[HSE06+D3(BJ)] monoclinic As3PTe6 (space group Pm) (remark: doubtful: the cells may differ in a second way, such as a distortion that only some of them made, so their differences needn't come from the stated change): calculated band-gap energy = 0.20 eV
[DFT (LDA)] AlInPSb (space group Cm): calculated band-gap energy = 0.44 eV
[DFT-HSE06] 2H delafossite AlAgO2, +1.12% shear strain between [11-20] and [0001]: calculated band-gap energy = 2.88 eV; vs experimental value: unstrained AlAgO2 (Pna21): band gap = 2.95 eV (powder)
[DFT-PBEsol] BaGeAs2O8 (space group C2/m): calculated band-gap energy = 2.88 eV
[DFT-HSE06] fluorite ThO2, -0.75% uniaxial strain along [111]: calculated band-gap energy = 6.16 eV; vs experimental value: unstrained ThO2 (Fm-3m): band gap = 5.5 eV (approximate)
[DFT-HSE06] hexagonal WTiS2Te2 (space group P-6m2): calculated band-gap energy = 0.00 eV
[DD-r²SCANH] hexagonal AcCsSe2 (space group P6_3/mmc), on the lattice of CsAcS2: calculated band-gap energy = 3.88 eV
[HSEsol] monoclinic Sn2S3 (space group C2/m): calculated band-gap energy = 0.00 eV; vs experimental value: Sn2S3 (Pnma): band gap = 1.14 eV (powder, optical measurement)